Computed values

Sn3ZnO4 (space group Pmm2), +1% biaxial strain in the (001) plane
functional: PBE+D3(BJ)
energy difference ΔE with respect to the unstrained lattice: 1.346 meV per atom
mean biaxial stress (tension positive): 1.457 GPa

YGa$_2$N$_3$ (space group P-3m1)
functional: PET-MAD-S 1.6 (machine-learned potential)
elastic stiffness coefficient c$_{44}$: 92.48 GPa
Hill-averaged Poisson ratio: 0.303
speed of sound (longitudinal, polycrystalline): 7.045 km/s
speed of sound (shear waves, polycrystal): 3.743 km/s
θ$_D$ from the mean sound velocity: 559.2 K

SnZrO$_3$ (space group R3m), -1% biaxial strain in the (0001) plane
functional: r²SCAN
ε(0): 22.4

2H-Ag, +1.5% biaxial strain in the (0001) plane, other dimensions held
functional: PBE
average nearest-neighbour interatomic distance: 2.954 angstrom
smallest first-neighbour distance of silver: 2.954 angstrom
first-shell Ag bond distance (max.): 2.977 angstrom

AuScTe$_2$ (space group P4/mmm)
functional: PBE
atomic volume: 23.2 Å³ per atom

W$_2$Mo$_2$S$_7$Se (space group P3m1), +2% biaxial strain in the (0001) plane
functional: GFN1-xTB (tight binding)
remark: doubtful: it relaxed to a cell whose proportions differ from the given one's by over 8%
harmonic average of the effective mass of holes over crystal directions: 0.706 m0
energy difference ΔE with respect to the unstrained lattice: 8.848 meV per atom
mean biaxial stress (tension positive): 3.913 GPa

wurtzite BP
functional: HSE03
calculated E$_g$ (direct): 3.421 eV
measured: BP (F-43m): smallest direct gap = 4.25 eV (film, photo- and electroreflectance)

NiCu2Al3 (space group P-3m1)
functional: PBE
lowest zone-center optical phonon frequency (negative if imaginary): 106.6 cm^-1